Computed values

According to DFT-HSE06, WPtCd in P4/nmm has a volume of 17 Å3/atom. According to DFT-PBEsol, AgCu2SbTe4 in No. 121 (+1.5% biaxial strain in the (110) plane) has a volume of 29 Å3/atom. According to DFT-PBEsol, elpasolite Cs2AgScBr6 has a volume of 32 Å3/atom. At the WC level, the potassium thallium iodide KTlI2 in No. 160 shows a volume of 42 Å3/atom. At the r2SCAN+rVV10 level, iron monoaluminide (FeAl) in No. 63 shows a volume of 13 Å3/atom. In the lab, FeAl (Pm-3m) shows a volume of 12.32 Å³/atom (diffraction). According to PET-OMat-S (machine-learned potential), NaAlSnTeSe3 in P1 (at 6 GPa) has a volume of 25 Å3/atom. According to DFT (LDA), the gallium scandium indium nitride GaScIn2N4 in No. 65 has a volume of 11 Å3/atom. According to PET-MAD-S 1.6 (machine-learned potential), intermetallic SrCaAu2Zn in No. 44 has a volume of 25 Å3/atom. At the DFT-PBEsol level, intermetallic Al2ZrTi in No. 99 shows a volume of 18 Å3/atom. At the DFT-r2SCAN level, the scandium manganese gold carbide Sc2MnAuC in No. 123 (at 6 GPa) (remark: not the ground state) shows a volume of 15 Å3/atom. At the DFT-HSE06 level, Ba2ZrGeO6 in No. 123 shows a volume of 13 Å3/atom. According to DFT-PBEsol, the sodium titanium cobalt oxide Na3Ti2CoO6 in No. 12 has a volume of 10 Å3/atom.